{"compound": "Ag2CdSiTeSe3", "space_group": "Cm", "system": "interstitial F", "method": "a hydrogen-like model (on r²SCAN+rVV10's band mass)", "remark": "a hydrogen-like estimate", "acceptor transition level relative to the valence band maximum [eV]": 0.10, "ionisation energy of the defect's deepest level with respect to the closer band edge [eV]": 0.10}
{"compound": "Zn2GaO2N", "space_group": "No. 36", "system": "O self-interstitial", "method": "the study of a defect (r²SCAN, against HSE06's band edges)", "defect formation energy at mid-gap under the most favorable growth conditions [eV]": 4.12, "interstitial formation energy at mid-gap (elemental reference) [eV]": 0.85}
{"compound": "HfZnAl(211) slab", "space_group": "No. 74", "method": "PBEsol", "work function [eV]": 4.08}
{"compound": "Sc5O2", "space_group": "No. 15", "method": "r2SCAN", "B_0 [GPa]": 102}
{"compound": "CuGa14AlO24", "space_group": "P1", "method": "r2SCAN", "remark": "the magnetic order is undecided", "maximum local magnetic moment [μB]": 1.05, "μ_0M_s [T]": 0.06, "ferromagnetic stabilization energy relative to the lowest competing magnetic order [meV per magnetic atom]": 0.0}
{"compound": "BaLu2O4", "space_group": "No. 62", "method": "r2SCAN", "magnetic moment [μB per atom]": 0.00}
{"compound": "Y4SnN3", "space_group": "P63/mmc", "system": "(10-12) surface", "method": "r²SCAN+rVV10", "E_surf [J m⁻²]": 1.66}
{"compound": "PbCu2O2(111) slab", "space_group": "No. 15", "method": "r2SCAN", "valence band maximum below the vacuum level [eV]": 4.41}
{"compound": "LaMoO4(13-1) slab", "space_group": "No. 15", "method": "r²SCAN+U", "E_surf [J m⁻²]": 0.87}
{"compound": "Cu2GaAlO4", "space_group": "No. 164", "method": "HSE06", "calculated band gap E_g [eV]": 2.87, "experiment": "CuAl0.5Ga0.5O2 (alloy, R-3m): band gap = 2.84 eV (optical absorption)"}
{"compound": "ZrSnO4", "space_group": "No. 65", "method": "r2SCAN", "surface V_O formation energy [eV]": 3.21}
{"compound": "chalcopyrite MgSnP2", "method": "r²SCAN+rVV10", "formation energy [eV/atom]": -0.41}